Simulation summary

Formula & Space group & System & Functional & Remark & Result & experiment \\
\hline
ordered Hf$_{0.25}$Zr$_{0.75}$O$_2$ & R$\bar{3}$m, no. 166 & - & SevenNet-0 (machine-learned potential) & - & C$_{44}$ 134.0 GPa & - \\
thortveitite (Sc2Si2O7) & C2/m & - & rigid-ion Morse (force field) & - & cell volume per atom 11.7 Å3/atom & volume = 11.47 Å³/atom (diffraction) \\
face-centered cubic Ru & - & - & SevenNet-0 (machine-learned potential) & - & shear modulus (VRH average) 13.24 GPa; polycrystalline Young's modulus (Hill) 39.08 GPa; C$_{11}$ 294.7 GPa; C$_{12}$ 262.1 GPa; C$_{44}$ 11.50 GPa; Voigt-Reuss-Hill Poisson ratio ν$_{VRH}$ 0.476 & Ru (P63/mmc): shear modulus = 191.1 GPa (single crystal, Hill average of measured single-crystal constants), Young's modulus = 414 GPa (static); Ru (hcp, P63/mmc): Poisson's ratio = 0.25 \\
ordered Ta$_{0.5}$Nb$_{0.5}$P & P3m1, no. 156 & - & DFT-PBEsol & - & mean carrier speed at the Fermi energy 2.031 10⁵ m/s & - \\
PdCo2Ni & P21/m & +2% biaxial strain in the (100) plane, other dimensions held & PET-OMat-S (machine-learned potential) & - & strain energy E$_s$ 12.31 meV per atom; mean in-plane stress σ$_∥$ (positive = tensile) 7.785 GPa & - \\
CsCl-type MgAu & - & +1.5% biaxial strain in the (111) plane & PET-OMat-S (machine-learned potential) & without LO-TO splitting & highest-frequency Γ mode without LO–TO splitting 195 cm-1 & - \\
LiMn$_2$N$_2$F$_2$ & Cm, no. 8 & +1% biaxial strain in the (001) plane & DFT-PBE & not the ground state & cell volume per atom 11.8 Å3/atom & - \\
FeMnSSe & R3m, no. 160 & - & DFT-PBEsol & doubtful & density of states within about 0.2 eV of the Fermi energy 0.484 states/eV per atom; spin polarization P close to the Fermi level 46.33 % & - \\
MgZnO2 & R-3m & - & DFT-r2SCAN & - & cell volume per atom 9.5 Å3/atom & - \\
ZrS2 & - & sheet & DFT-PBE & without LO-TO splitting & highest-frequency Γ mode without LO–TO splitting 334 cm-1 & - \\
SnSSe & P3m1, no. 156 & P3m1 order with 40% unlike pairs & r2SCAN+D3(BJ) & - & cell volume per atom 24.6 Å3/atom & - \\
In$_2$Cr$_2$Ga$_2$O$_9$ & Pbam, no. 55 & - & PBE+U & - & highest spin moment of any atom 2.930 Bohr magnetons & - \\
IrNiSi$_2$ & Pmn2$_1$, no. 31 & - & r2SCAN+rVV10 & - & density of states within about 0.2 eV of the Fermi energy 0.151 states/eV per atom & - \\
Na2Si2O5 & Ccc2 & -0.5% biaxial strain in the (001) plane & DFT-r2SCAN & - & strain energy E$_s$ 0.408 meV per atom; mean in-plane stress σ$_∥$ (positive = tensile) -0.871 GPa & - \\
Fe & I4/mmm, no. 139 & - & DFT-r2SCAN & - & cell volume per atom 11.4 Å3/atom & Fe (Im-3m): volume = 11.76 Å³/atom (298 K, diffraction) \\
Mg2CaHgTe4 & R3m & - & DFT-PBE & doubtful & density of states within about 0.2 eV of the Fermi energy 0.147 states/eV per atom & - \\
NbCoCu & Imma & -1.6% biaxial strain in the (001) plane & PET-OMat-S (machine-learned potential) & - & cell volume per atom 13.1 Å3/atom & - \\
TaNb$_4$CN$_4$ & Amm2, no. 38 & at 8 GPa & DFT-r2SCAN & - & cell volume per atom 10.7 Å3/atom & - \\
ordered Ge$_{0.25}$Si$_{0.75}$ & P3m1, no. 156 & -1.5% biaxial strain in the (0001) plane & Tersoff (force field) & - & cell volume per atom 20.2 Å3/atom & - \\
Ba2CaOsO6 & Fm-3m & - & DFT-PBE & - & calculated band gap 0.00 eV & - \\
HfSn$_2$SiO$_8$ & Pmmm, no. 47 & +1% biaxial strain in the (001) plane & HSE06@PBE & - & calculated band gap 3.38 eV & - \\
Hf$_2$S$_3$O & P2$_1$, no. 4 & +2.4% biaxial strain in the (001) plane & PET-MAD-S 1.6 (machine-learned potential) & - & cell volume per atom 19.3 Å3/atom & - \\
niobium molybdenum rhenium sulfide NbMo2ReS8 & - & two-dimensional crystal, +2% biaxial strain in its plane & DFT-PBE & - & harmonic mean of the directional hole effective masses 3.367 mₑ; strain energy E$_s$ 11.55 meV per atom; mean in-plane 2D stress (positive = tensile) 2.972 N/m & - \\
WMoTe4 & P-3m1 & - & rVV10 & - & cell volume per atom 26.6 Å3/atom & - \\